NaCl-type YSb by DFT (PBE) -> volume 29.9 Å³/atom; vs experiment: volume 29.28 Å³/atom (diffraction)